Ti<sub>4</sub>MnPd<sub>3</sub> [P4/mmm] by HISS → V/N 14.9 Å3/atom
CSe<sub>2</sub> [Pnma] by r²SCAN+D3(BJ) → V/N 29.2 Å3/atom
ZrCo<sub>4</sub>Al<sub>5</sub> [P4/mmm] by OFR2 → V/N 12.6 Å3/atom
Ti<sub>5</sub>Ta<sub>4</sub>Co [P4/mmm] by DFT-PBEsol → V/N 16.1 Å3/atom
Zr<sub>3</sub>Ni<sub>4</sub>Ge<sub>4</sub> [Immm] by DFT-PBEsol → V/N 14.7 Å3/atom
LuCuSSe [C2/m] by DFT-PBEsol → V/N 20.3 Å3/atom
SiO<sub>2</sub> [I4<sub>1</sub>/amd], uniaxial [100] strain of +1% by DFT-PBEsol → V/N 20.2 Å3/atom [lab value: unstrained SiO2 (P3221): volume = 12.55 Å³/atom (diffraction)]
Li<sub>2</sub>NiIn [F-43m] by vdW-DF-cx → V/N 14.9 Å3/atom
Ti<sub>3</sub>HfCN<sub>3</sub> [P4/mmm], uniaxial [110] strain of +4.5% by GFN1-xTB (tight binding) → V/N 9.9 Å3/atom
Ti2WAl2 [C2/m] by EAM (force field) (remark: doubtful: it relaxed to a cell whose proportions differ from the given one's by over 8%) → V/N 17.7 Å3/atom
FeAu<sub>7</sub> [I4/mmm] by HSE12s → V/N 17.4 Å3/atom
tetragonal zircon BiVO4 [I41/amd], +1.2% biaxial strain in the (001) plane by DFT-PBEsol → V/N 14.5 Å3/atom [lab value: unstrained BiVO4 (I41/amd): volume = 14.63 Å³/atom (diffraction)]
C28H22O2S4 [P21/c], at 2 GPa by rVV10 → V/N 9.5 Å3/atom [lab value: C28H22O2S4 (P21/c) at ambient pressure: volume = 10.96 Å³/atom (173 K, diffraction)]
pyrite-type PbO<sub>2</sub> [Pa-3], under biaxial strain of -0.5% in the (001) plane by MACE-MPA-0 (machine-learned potential) → V/N 13.5 Å3/atom [lab value: unstrained PbO2 (P42/mnm): volume = 13.87 Å³/atom (diffraction)]
Nb<sub>5</sub>Si<sub>3</sub> [I4/mcm] by r²SCAN+D3(BJ)-ATM → V/N 16.0 Å3/atom [lab value: volume = 16.03 Å³/atom (diffraction)]
Hf2SiGeO8 [Cmmm] by DFT-r2SCAN → V/N 10.5 Å3/atom
Mn<sub>2</sub>B [Fddd], under biaxial strain of +3% in the (100) plane by DFT-r2SCAN → V/N 8.9 Å3/atom [lab value: unstrained Mn2B (I4/mcm): volume = 9.29 Å³/atom (diffraction)]
YPt2Ge2 [P4/nmm], at 3 GPa by DFT-r2SCAN (remark: doubtful: it relaxed to a cell whose proportions differ from the given one's by over 8%) → V/N 18.1 Å3/atom
CoNi<sub>4</sub>Al<sub>5</sub> [P3m1] by EAM (force field) → V/N 12.6 Å3/atom
Nb<sub>2</sub>CoNi<sub>2</sub>Si<sub>4</sub> [P3m1] by DFT-PBEsol → V/N 14.3 Å3/atom
CoPd5 [Cmmm], at 7.5 GPa by DFT-r2SCAN → V/N 14.0 Å3/atom
Sc<sub>5</sub>In<sub>2</sub>N<sub>7</sub> [C2/m], ordered C2/m structure with 33% unlike-atom pairs by vdW-DF-cx → V/N 11.8 Å3/atom
BaLaFeNbO<sub>6</sub> [I-4] by MS2 (remark: doubtful) → V/N 12.5 Å3/atom
Ti<sub>4</sub>Se<sub>6</sub>TeS [P1] by rVV10 → V/N 23.0 Å3/atom
Sn<sub>3</sub>CdS<sub>2</sub>Se<sub>2</sub> [R-3m] by DFT-r2SCAN → V/N 24.8 Å3/atom
N [P63/mmc], at 0.5 GPa by CHGNet 0.3.0+D3(BJ) (machine-learned potential) (remark: doubtful: it relaxed to a cell whose proportions differ from the given one's by over 8%) → V/N 17.7 Å3/atom
CdN<sub>3</sub> [P2<sub>1</sub>/c], P = 12 GPa by HSE06+D3 → V/N 12.4 Å3/atom
Ti<sub>2</sub>PtNiSi<sub>2</sub> [R3m] by DFT-r2SCAN → V/N 15.6 Å3/atom
Ga3Se2S [P3m1], +0.75% biaxial strain in the (0001) plane by rev-vdW-DF2 → V/N 24.0 Å3/atom
Ca<sub>3</sub>Ga<sub>2</sub>O<sub>6</sub> [I4/mmm] by DFT-PBEsol → V/N 12.2 Å3/atom
Sr2Ca2AsBiO [I4mm], +1.5% biaxial strain in the (110) plane by PET-OMat-S+D3(BJ) (machine-learned potential) → V/N 26.8 Å3/atom
Pd<sub>2</sub>NiSn<sub>4</sub> [R-3m], uniaxial [1-100] strain of +4.5% by PET-OMat-S (machine-learned potential) → V/N 21.0 Å3/atom